Compound, Space group, System, Method, Remark, Cell volume per atom [Å³/atom], lab value
Ta-Os compound Ta3Os, "Pm-3n, cubic", -, mBEEF, -, 16.4, -
beryllium antimonide (BeSb2), "P21/c, monoclinic", under 5 GPa, HSE06 hybrid DFT, -, 24.1, -
Ru-Ag-Cu compound Ru2AgCu5, "P3m1, trigonal", uniaxially strained by +1.5% along [0001], DFT (PBEsol), -, 12.8, -
HfCoGa2, Cmcm, -1% biaxial strain in the (100) plane, r2SCAN meta-GGA, -, 14.7, unstrained HfCoGa2 (I4mm): volume 15.17 Å³/atom (diffraction)
barium indium telluride (BaIn2Te4), "I422, tetragonal", -, r2SCAN meta-GGA, -, 38.6, -
silver antimony sulfide, "Pnma, orthorhombic", -, MACE-MPA-0+D3(BJ) (machine-learned potential), -, 23.1, AgSbS2 (C2/c): volume 23.17 Å³/atom (diffraction)
In4Al2P5As, P3m1, -, DFT (PBEsol), -, 24.1, -
ordered ZnS0.5Se0.5, "Pmn21, orthorhombic", -, Stillinger-Weber (force field), -, 21.4, -
chromium tungsten boride (Cr3WB4), "Pc, monoclinic", -, DFT (PBEsol), -, 8.7, -
Ba3In2O6, I4/mmm, -1.6% biaxial strain in the (001) plane, PET-OMat-S (machine-learned potential), -, 17.7, unstrained Ba3In2O6 (I4/mmm): volume 17.33 Å³/atom (diffraction)
Ba2CuO2F, R-3m, -, r2SCAN+rVV10, -, 21.0, -
zirconium tantalum nickel silicide (Zr2TaNi4Si4), "Imm2, orthorhombic", -, MACE-MPA-0 (machine-learned potential), -, 13.9, -
Al3In3P2As3Sb, "Pmm2, orthorhombic", -, r2SCAN meta-GGA, -, 25.6, -
Y-Ni-Zn-Al compound Y3NiZn2Al3, "P-62m, hexagonal", uniaxially strained by -2% along [0001], r2SCAN meta-GGA, -, 19.4, -
Ta-Co-Al compound TaCo2Al5, "I4/mmm, tetragonal", -, r2SCAN meta-GGA, -, 13.5, -
Hf4CrC2N3, "I4mm, tetragonal", -, SevenNet-l3i5 (machine-learned potential), not the ground state, 11.7, -